First-principles data

| crystal | space group | case | method | result | observed |
|---|---|---|---|---|---|
| RbSb | P212121 | - | HSEsol | volume 41.7 Å³/atom | volume = 42.17 Å³/atom (diffraction) |
| tetragonal TcTa2B2 | No. 127 | - | r²SCAN | shear modulus 208 GPa; Young's modulus 510 GPa | - |
| full-Heusler MnCo2Si | - | double counting: fixed, kelvin: 600 | PBEsol+DMFT at 600 K with a fixed double counting, paramagnetic | paramagnet's gap by DMFT 0.0 eV; paramagnet's largest lasting local moment along one axis by DMFT 3.3 μB; largest instantaneous local moment along one axis by DMFT 3.50 μB | MnCo2Si (full-Heusler, Fm-3m): band gap = 0 eV (metallic, no gap) |
| monoclinic AgAsS2 | No. 8 | - | GGA-PBE | volume 21.1 Å³/atom | AgAsS2 (R-3): volume = 21.44 Å³/atom (diffraction) |
| orthorhombic rubidium tin bromide | No. 62 | - | r²SCAN | density 3.98 g/cm³; energy above competing phases 13 meV/atom; cohesive energy 2.92 eV/atom | - |
| cubic ruthenium dioxide | No. 205 | - | r²SCAN | bulk modulus 267 GPa | bulk modulus = 399 GPa (cubic Pa-3) |
| Ca2TiF6 | I4/mmm | - | r²SCAN | net magnetic moment 0.22 μB/atom | - |
| monoclinic In2Zn2Te5 | No. 5 | - | r²SCAN | volume 33.2 Å³/atom | - |
| tetragonal Al5PtTi2La | No. 99 | - | r²SCAN | bulk modulus 108 GPa | - |
| monoclinic ReWNa2O6 | No. 14 | - | r2SCAN+rVV10 | formation energy -2.13 eV/atom | - |
| triclinic TaHf2LuO8 | No. 1 | - | r²SCAN | formation energy -3.62 eV/atom | - |
| orthorhombic PbAg2GeS4 | No. 31 | - | r²SCAN | density 5.35 g/cm³; energy above competing phases 12 meV/atom; cohesive energy 3.42 eV/atom | - |